HLE17 gives Ga$_{2}$BN$_{3}$ (space group Imm2, no. 44) a calculated smallest direct gap of 3.154 eV.
HSE06 hybrid DFT gives the (010) surface of HgSnS (space group P21/m) (11.9 Å film) a calculated smallest direct gap of 0.570 eV.
HISS predicts that ZnIn$_{2}$GeN$_{4}$ (space group I-42m, no. 121) has a calculated smallest direct gap of 2.280 eV.
HISS predicts that K$_{2}$HOBr (space group P2$_{1}$/m, no. 11) has a calculated smallest direct gap of 5.799 eV.
HISS predicts that the (100) surface of FrLiMgTe$_{2}$ (space group I-4m2, no. 119) (slab thickness = 6.9 Å) (remark: doubtful: the cells may differ in a second way, such as a distortion that only some of them made, so their differences needn't come from the stated change) has a calculated smallest direct gap of 2.243 eV.
SCAN+rVV10 predicts that the (100) surface of ordered AlP$_{0.8}$Sb$_{0.2}$ (space group I-4, no. 82) (slab thickness = 13.3 Å) has a calculated smallest direct gap of 1.259 eV.
HSE06 hybrid DFT predicts that the (100) surface of Ca2MgPAs (space group Cmc21) (8.4 Å film) has a calculated smallest direct gap of 1.206 eV.
MS1 gives SrYAgSSe$_{2}$ (space group Cmcm, no. 63) a calculated smallest direct gap of 2.247 eV.
HSE06 hybrid DFT gives the (100) surface of ordered CdS$_{0.6}$Se$_{0.4}$ (space group Immm, no. 71) (slab thickness = 7.7 Å) a calculated smallest direct gap of 1.030 eV.
HSE06 hybrid DFT predicts that BiIn$_{2}$GaS$_{6}$ (space group P2$_{1}$/m, no. 11) has a calculated smallest direct gap of 2.749 eV.
HISS gives the (010) surface of Ag$_{2}$SnTe$_{3}$ (space group Fdd2, no. 43) (slab thickness = 13.5 Å) a calculated smallest direct gap of 1.190 eV.
HSE06 hybrid DFT predicts that Rb$_{2}$HOCl (space group P2$_{1}$/m, no. 11) has a calculated smallest direct gap of 5.170 eV.
SCAN gives the (11-20) surface of Mg4CdTe5 (space group R3m) (9.1 Å film) a calculated smallest direct gap of 2.626 eV.
MS0 predicts that the (100) surface of BaCuSF (space group P4/nmm, no. 129) (slab thickness = 16.1 Å) has a calculated smallest direct gap of 1.948 eV. In experiments on bulk BaCuSF (P4/nmm), the optical gap is 3.2 eV (at about 300 K).
r2SCAN+D4 predicts that the (11-20) surface of KBiTe2 (space group R-3m) (4.5 Å film) has a calculated smallest direct gap of 1.999 eV.
r2SCAN+rVV10 gives a nanosheet of Y$_{2}$CI$_{2}$ (space group P-3m1, no. 164) (1L) a calculated smallest direct gap of 1.177 eV.
SCAN gives SnGe2Se2Te (space group Cmc21) a calculated smallest direct gap of 0.760 eV.
HSE06 hybrid DFT predicts that the (11-20) surface of ordered In$_{0.75}$Al$_{0.25}$P (space group R-3m, no. 166) (slab thickness = 3.8 Å) has a calculated smallest direct gap of 0.505 eV. Experiment gives In0.75Al0.25P (alloy, P63mc) a band gap of 2.05 eV (nanostructure, 300 K, cathodoluminescence).
HSEsol gives the (101) surface of Na$_{4}$SnSe$_{4}$ (space group P-42$_{1}$c, no. 114) (slab thickness = 10.8 Å) a calculated smallest direct gap of 2.630 eV.
DFT (PBEsol) predicts that the (100) surface of Sc$_{3}$AuO$_{6}$ (space group P-1, no. 2) (slab thickness = 6.4 Å) has a calculated smallest direct gap of 2.245 eV.
DFT-LDA predicts that RuAsSe (space group P2$_{1}$, no. 4) has a calculated smallest direct gap of 1.049 eV.
HSEsol predicts that NaO (space group Immm, no. 71) has a calculated smallest direct gap of 4.125 eV.
HSE06 hybrid DFT gives the (10-10) surface of CsCaI$_{3}$ (space group R-3c, no. 167) (slab thickness = 5.0 Å) a calculated smallest direct gap of 5.033 eV.
DFT (PBEsol) predicts that the (010) surface of Ca6S5 (space group C2/m) (11.9 Å film) has a calculated smallest direct gap of 0.699 eV.
MVS predicts that the (11-20) surface of CsTlO$_{2}$ (space group R-3m, no. 166) (slab thickness = 3.5 Å) has a calculated smallest direct gap of 2.699 eV.
r2SCAN meta-GGA predicts that the (100) surface of ordered SrS$_{0.2}$Se$_{0.8}$ (space group I4/mmm, no. 139) (slab thickness = 8.7 Å) has a calculated smallest direct gap of 2.436 eV.
HSE06 hybrid DFT gives the (110) surface of CaSiN$_{2}$ (space group I-42d, no. 122) (slab thickness = 3.7 Å) a calculated smallest direct gap of 3.249 eV. In the lab, bulk CaSiN2 (Pbca) shows an optical gap of 4.5 eV (at an unstated temperature, by diffuse reflectance).
r2SCAN+SOC gives the (100) surface of BeCdSe$_{2}$ (space group Pmn2$_{1}$, no. 31) (slab thickness = 7.8 Å) a calculated smallest direct gap of 2.610 eV.
rev-vdW-DF2 gives ZrSnTe$_{4}$ (space group Cmc2$_{1}$, no. 36) (remark: doubtful: the gap is so narrow that the bands may be crossed or inverted) a calculated smallest direct gap of 0.122 eV.
HSE06 hybrid DFT predicts that the (010) surface of Ba$_{3}$In$_{2}$As$_{4}$ (space group C2/m, no. 12) (slab thickness = 8.8 Å) has a calculated smallest direct gap of 1.015 eV.
DFT (PBEsol) predicts that the (001) surface of CdSe (space group P42/mnm) (6.5 Å film) has a calculated smallest direct gap of 1.402 eV. When bulk CdSe (P63mc) is measured, the band gap is 1.7 eV (300 K).
r2SCAN meta-GGA predicts that BaScAuS$_{3}$ (space group Cmcm, no. 63) has a calculated smallest direct gap of 1.678 eV.